Calculated properties

Q: What does GGA-PBEsol give for ordered K0.5Rb0.5YCdAs2 (space group #8) (biaxial ε∥ = +1.5%, (001) plane)?
A: The computed direct band gap is 0.674 eV.

Q: What does PET-OMAD-S (machine-learned potential) give for zinc-blende ZnO?
A: The volume is 11.8 A^3/atom.
In experiments on ZnO (P63mc), the volume is 11.80 Å³/atom (diffraction).

Task: estimate the PBE0@PBE result for PtPdS4 (space group P21/c).
Answer: computed VBM–CBM gap 1.83 eV

Q: What does GGA-PBEsol give for Al2ScAs3 (space group #187) (lattice fixed to that of ScAl2P3)?
A: The mean density of states in a window of roughly ±0.2 eV centred on EF is 0.231 states/eV per atom.

Q: What does DFT-LDA give for ordered Ga0.5Al0.5Sb (space group #115) (+1% uniaxial strain parallel to [110])?
A: The minimum optical phonon frequency ω_min at the Γ point (imaginary modes negative) is 57.97 cm⁻¹.

Task: estimate the Stillinger-Weber (force field) result for Zn7S3Se2Te2 (space group Imm2).
Answer: volume 23.2 A^3/atom

Q: What does r2SCAN meta-GGA give for a freestanding sheet of As2Te3?
A: The ionisation energy is 4.85 eV.

Q: What does PET-OMAD-S (machine-learned potential) give for ordered Ta0.5Nb0.5VO5 (space group #75) (sheared by +3.38% between the [100] and [001] axes)?
A: The E_strain is 1.649 meV per atom and the shear stress is 1.191 GPa.

Q: What does PET-MAD-S 1.6 (machine-learned potential) give for hexagonal ZnSe (biaxial ε∥ = -2%, (0001) plane)?
A: The E_strain is 7.340 meV per atom and the mean in-plane stress σ∥ (positive = tensile) is -2.667 GPa.

Q: What does GGA-PBEsol give for GaAlN2 (space group P3m1)?
A: The average electron effective mass is 0.27 m0.

Task: estimate the r2SCAN meta-GGA result for ordered GeSe0.4Te0.6 (space group #166).
Answer: lattice parameter a 4.126 angstrom, cell length c 50.36 angstrom, crystal density 6.065 g cm⁻³ and ⟨dNN⟩ 2.903 angstrom

Task: estimate the RPBE result for Sn2Ni3Pt3 (space group #115) (remark: doubtful).
Answer: mean density of states in a window of roughly ±0.2 eV centred on EF 0.421 states/eV per atom

Q: What does r2SCAN meta-GGA give for BiMn (space group #194) (NM calculation)?
A: The mean density of states in a window of roughly ±0.4 eV centred on EF is 1.031 states/eV per atom.

Task: estimate the GGA-PBEsol result for 2H-CdI2 (remark: doubtful: it includes the strain energy of another functional's geometry).
Answer: relative energy vs. the R-3m polymorph 0.19 meV per atom

Task: estimate the r2SCAN meta-GGA result for ordered Co2Hf0.5Zr0.5Ni2 (space group #65).
Answer: computed VBM–CBM gap 0.00 eV

Task: estimate the mBJ result for ordered ScIn0.5Ga0.5O3 (space group #187).
Answer: average electron effective mass 0.56 m0

Task: estimate the WC result for PtCoFe (space group #44).
Answer: mean density of states in a window of roughly ±0.2 eV centred on EF 1.114 states/eV per atom, Fermi velocity averaged over the Fermi surface 2.736 10⁵ m/s, spin polarisation near the Fermi level -60.94 % and maximum local spin moment 2.732 Bohr magnetons

Q: What does GGA-PBEsol give for Ga (space group I-43d) (remark: doubtful)?
A: The relative energy vs. the Cmce polymorph is 1.98 meV per atom.

Task: estimate the DFT-LDA result for ilmenite-type SnMnO3 (space group #148).
Answer: maximum local spin moment 4.733 Bohr magnetons

Task: estimate the PET-OMAD-S+D3(BJ) (machine-learned potential) result for GaB3N2P2 (space group Pmm2) (remark: without LO-TO splitting).
Answer: highest phonon wavenumber at q = 0 (without LO–TO splitting) 1455 cm⁻¹

Task: estimate the DFT-LDA result for MoGeSi (space group #107) (+2% biaxial strain in (001), no Poisson relaxation).
Answer: computed VBM–CBM gap 0.00 eV

Task: estimate the r2SCAN meta-GGA result for In3Au2Pd (space group #65) (biaxial ε∥ = -2%, (100) plane).
Answer: lattice parameter a 9.705 angstrom, b-axis lattice constant 14.20 angstrom, cell length c 3.714 angstrom, crystal density 10.97 g cm⁻³, ⟨dNN⟩ 2.753 angstrom and smallest first-neighbour distance of indium 2.696 angstrom

Q: What does PET-OMat-S (machine-learned potential) give for Au3Co2Fe2 (space group #107)?
A: The bulk modulus K is 149 GPa.

Task: estimate the PET-OMAD-S (machine-learned potential) result for rhombohedral NbKO3 (space group #160).
Answer: bulk modulus K 123 GPa
Experimentally, NbKO3 (orthorhombic, Amm2) has a bulk modulus of 143 GPa (300 K, isothermal, Murnaghan fit to 12 GPa, high-pressure X-ray diffraction).